Computed values

Task: estimate the RPBE result for SRO [I4/mcm].
Answer: electronic DOS in a window of about ±0.2 eV centered on the Fermi energy 0.425 states/eV per atom, DOS spin polarization near EF -37.90 % and maximum local spin moment 1.309 μ_B
When SrRuO3 (Pnma) is measured, the ordered moment is 1.4 μB (for Ru, neutron powder diffraction).

Task: estimate the DFT-PBEsol result for ZnIn5 [R32] (ε_biax = +0.5% in the (0001) plane).
Answer: electronic DOS in a window of about ±0.2 eV centered on the Fermi energy 0.453 states/eV per atom and half-trace of the in-plane stress tensor (compression negative) 0.377 GPa